DFT results

Ti₂NBr in P6̄m2
functional: PET-OMAD-S (machine-learned potential)
heat of formation: -1.06 eV/atom

SnSi₂Ge₃ in I4̄m2
functional: HSE
calculated Eg^dir: 0.842 eV

pyrite-type tin dioxide in Pa3̄, at 2 GPa
functional: MACE-MPA-0 (machine-learned potential)
cell volume per atom: 11.3 Å³ per atom
experiment: SnO2 (P42/mnm) at ambient pressure: volume 11.91 Å³/atom (diffraction)

rutile zinc fluoride, +3% uniaxial strain along [001], other dimensions held
functional: r²SCAN
effective mass of electrons: 0.44 mₑ